Compound	Space group	System	Functional	Result	measured
Ga2Al3P5	R3m	at 4 GPa	LDA	cell volume per atom 19 Å³/atom	-
Cs2SrPb2Se4	C2/m	-1.5% biaxial strain in the (001) plane, other dimensions held	r2SCAN	ε(0) 11	-
MgGeP2O8	C2/m	under uniaxial strain of -2% in the [001] direction	LDA	cell volume per atom 10 Å³/atom	-
FeSi-type PtAl	-	under uniaxial strain of +3.6% in the [111] direction	HSE06	calculated band gap 0.0 eV	unstrained PtAl (cubic chiral B20 (FeSi type), P213): band gap = 0 eV (metallic, no gap)
Cs3Ta2BiO9	P-3m1	-	MACE-MPA-0 (machine-learned potential)	E_form -2.1 eV per atom	-
NaHO	Cmc21	-	GW (G₀W₀@HSE06)	calculated lowest direct bandgap 7.495 eV	-
Hf6ZnAg5	Cmm2	-	r2SCAN	E_form -0.1 eV per atom	-
Ti2FeIr2PdAl2	P-4m2	(001) biaxial strain, ε = -1%	PBEsol	net magnetization 0.1 μB/atom	-
La2PtGa	P4/mmm	-	PBEsol	softest optical mode frequency at q = 0 (negative if unstable) 61.27 cm-1	-
Cu5Sb	C2/m	-	r2SCAN	compression modulus 127 GPa	-
ScNiBi	F-43m	using the YNiBi cell parameters	HSE06	net magnetization 0.0 μB/atom	-
As5AlN3P3	P3m1	-	HSE06	calculated band gap 0.0 eV	-